First-principles data

yttrium(III) selenide (P$\bar{3}$m1, trigonal) by HISS -> theoretical band-gap energy 2.17 eV
RbKGe2H6 (Pm) by r2SCAN+rVV10 -> average volume per atom 17.2 Å³/atom
AgAuCdS$_4$Si (I$\bar{4}$, tetragonal) by HSE06 -> ΔE$_f$ -0.46 eV/atom
yttrium diselenide (P4/nmm, tetragonal) by GGA-PBEsol -> average volume per atom 22.1 Å³/atom
Pt$_3$AuZn$_4$ intermetallic (P4/mmm, tetragonal) by r²SCAN -> unit-cell parameter a 2.872 Å, unit cell dimension c 14.15 Å, theoretical density 14.86 g/cc, mean NN distance 2.669 Å
gallium aluminum antimonide GaAl$_2$Sb$_3$ (P3m1, trigonal) by GW (G0W0 from PBE) -> theoretical lowest direct band-gap energy E$_{dir}$ 1.048 eV
Pt2Au3 (I4/mmm) by HSE06 -> N(E) within ~0.2 eV of E$_F$ 0.346 states/eV per atom
SrIn2O4 (Ama2) by r2SCAN-L -> CBM effective mass 0.32 m_e
SnPt2MoS8 (P2/m), on the lattice of SnPt2MoSe8 by r2SCAN+rVV10 -> mean NN distance 2.451 Å, mean distance between the sulfur site and the 3 closest atoms 2.490 Å
IrAlO4 (Pmmn) by AM05 -> N(E) within ~0.4 eV of E$_F$ 0.351 states/eV per atom
AgCuMgS$_4$Si (I$\bar{4}$, tetragonal) by GGA-PBEsol -> theoretical band-gap energy 1.46 eV
Cl$_5$Na$_2$SbY$_2$ (I4/mmm, tetragonal), at 1 GPa by r2SCAN+D3(BJ) -> average volume per atom 28.2 Å³/atom
ordered In$_{0.2}$Al$_{0.8}$As$_{0.8}$Sb$_{0.2}$ (I$\bar{4}$m2, tetragonal), +2.4% (001) biaxial strain, out-of-plane dimension fixed by MACE-MPA-0 (machine-learned potential) -> total energy per atom referenced to zero strain 11.94 meV per atom, half-trace of the in-plane stress tensor (compression negative) 2.938 GPa
ordered Rb$_{0.5}$Li$_{0.5}$AgTe (P$\bar{3}$m1, trigonal) by TASK -> CBM effective mass 0.20 m_e
AsBeCaH (P3m1, trigonal) by r²SCAN -> ΔE$_f$ -0.86 eV/atom
titanium niobium gallium arsenide TiNbGa$_2$As$_2$ (P4mm, tetragonal), in the unit cell of TiNbSi$_2$As$_2$ by PET-OMAD-S (machine-learned potential) -> bulk modulus K 157 GPa
sodium silver fluoride NaAgF$_3$ (Pm$\bar{3}$m, cubic) by GGA-PBEsol -> polycrystalline transverse sound velocity 1.781 km/s, Debye temperature Θ$_D$ from the average sound velocity 240.9 K, elastic constant C$_{11}$ 118.5 GPa, elastic constant C$_{12}$ 40.54 GPa, elastic constant C$_{44}$ 6.87 GPa
Al$_3$Ge$_2$O$_{14}$Sr$_3$Ta (P321, trigonal), in the unit cell of Sr$_3$Ga$_3$Ge$_2$TaO$_{14}$ by HSE06 (remark: doubtful) -> directional harmonic mean hole mass ⟨1/m$_h$*⟩⁻¹ 2.831 m_e
RhAlCu$_2$ intermetallic (Pmm2, orthorhombic), (001)-plane biaxial strain: -1% by SevenNet-0 (machine-learned potential) -> total energy per atom referenced to zero strain 1.161 meV per atom, half-trace of the in-plane stress tensor (compression negative) -1.403 GPa
ScNbO4 (Cmmm), +1.6% uniaxial strain along [100] by evGW0@r2SCAN -> theoretical band-gap energy 3.80 eV [experiment: unstrained ScNbO4 (monoclinic wolframite-type, P2/c): band gap 4.8 eV (powder, UV-vis diffuse reflectance)]
Li3VSSe3 (R3m) by r²SCAN -> CBM effective mass 2.19 m_e
MoSi7C8 (P3m1) by M11-L -> N(E) within ~0.4 eV of E$_F$ 0.120 states/eV per atom
AgAsLi$_2$Te$_4$ (I$\bar{4}$2m, tetragonal) by PET-MAD-S 1.6 (machine-learned potential) -> average volume per atom 30.0 Å³/atom
indium monoselenide (Pnnm, orthorhombic) by HSE06 -> strong-absorption edge at α = 10 × 10⁴ cm⁻¹ 2.119 eV, 589 nm reflectivity 41.16 %, RI at 589 nm 4.538, k (589 nm) 0.424, RI at 193 nm 1.527, k (193 nm) 2.241
A15 AuNb$_3$, (111)-plane biaxial strain: +1.5% by r²SCAN -> average volume per atom 17.9 Å³/atom [experiment: unstrained AuNb3 (Pm-3n): volume 17.73 Å³/atom (diffraction)]
barium palladium oxide BaPd$_3$O$_4$ (Cmmm, orthorhombic) by GGA-PBEsol -> N(E) within ~0.2 eV of E$_F$ 0.716 states/eV per atom
barium bismuth oxide Ba$_2$Bi$_2$O$_7$ (C2/m, monoclinic), -3.6% (010) biaxial strain, out-of-plane dimension fixed by GGA-PBEsol -> CBM effective mass 0.57 m_e
AuLu$_2$Mg$_3$Pd$_2$Y (Amm2, orthorhombic) by MS2 -> theoretical band-gap energy 0.00 eV
sodium lead hafnium selenide Na$_2$PbHfSe$_4$ (P2/m, monoclinic) by HSE06 -> ΔE$_f$ -1.21 eV/atom
C$_{32}$H$_{30}$O$_8$S$_2$ (P$\bar{1}$, triclinic), at 1 GPa by v2-sregTM (remark: doubtful) -> directional harmonic mean hole mass ⟨1/m$_h$*⟩⁻¹ 5.625 m_e
FIN$_2$Sr$_4$ (R$\bar{3}$m, rhombohedral) by HSE06 -> ΔE$_f$ -1.53 eV/atom
B$_7$N$_5$P$_2$ (R3m, rhombohedral), (11$\bar{2}$0)-plane biaxial strain: -0.75% by SevenNet-0 (machine-learned potential) -> total energy per atom referenced to zero strain 1.451 meV per atom, half-trace of the in-plane stress tensor (compression negative) -4.182 GPa